Computed values

compound; space group; method; V/N [Å3/atom]; experiment
RbSm(CO3)2; C2/c, No. 15; DFT-r2SCAN; 14.1; -
Sr7Ir4O15; P21, No. 4; DFT-r2SCAN; 13.9; -
AgRh2F12; P-1, No. 2; r2SCAN+rVV10; 13.1; -
Al2Ge2O7; P21/c; DFT-r2SCAN; 11.4; Al2Ge2O7 (C2/c): volume 11.39 Å³/atom (diffraction)
CdSe2O5; C2/c, No. 15; DFT-r2SCAN; 15.2; volume 14.89 Å³/atom (298 K, diffraction)
CaMnTeO6; P312; r2SCAN+U; 12.4; -
KNaSO4; P3m1, No. 156; DFT-r2SCAN; 13.8; volume 13.96 Å³/atom (diffraction)
TiNb3O6; R-3, No. 148; r2SCAN+U; 13.1; -
BeB2C2; Pmmn, No. 59; DFT-r2SCAN; 7.8; -
β-ThCl4; -; r2SCAN+rVV10; 27.0; volume 26.88 Å³/atom (diffraction)
Mg2PdO4; Cmmm, No. 65; DFT-r2SCAN; 10.8; -
Pr2SnS5; Pbam, No. 55; DFT-r2SCAN; 22.4; volume 21.63 Å³/atom (293 K, diffraction)
P2TeO7; P-1; DFT-r2SCAN; 13.6; -
NaMnF4; P21/c, No. 14; r2SCAN+U; 12.8; volume 12.78 Å³/atom (diffraction)
Tm6UO12; R-3, No. 148; DFT-r2SCAN; 13.4; -
Ti4N3; Cmmm, No. 65; DFT-r2SCAN; 10.7; -
Ca2H3Br; P-3m1; DFT-r2SCAN; 15.0; -
ErBiSe3; P21/m, No. 11; r2SCAN+rVV10; 29.3; -
V5S6; P-31c, No. 163; DFT-r2SCAN; 16.3; -
Zr5ZnSn3; P63/mcm, No. 193; DFT-r2SCAN; 21.3; -
SrSi7N10; Pc, No. 7; DFT-r2SCAN; 11.8; -
CuIn3P2S2; P-4m2, No. 115; DFT-r2SCAN; 23.5; -
CaTi3O7; Pnma, No. 62; DFT-r2SCAN; 13.3; -
KCu2Se2; I4/mmm, No. 139; DFT-r2SCAN; 21.4; KCu2Se2 (Fmmm): volume 21.91 Å³/atom (diffraction)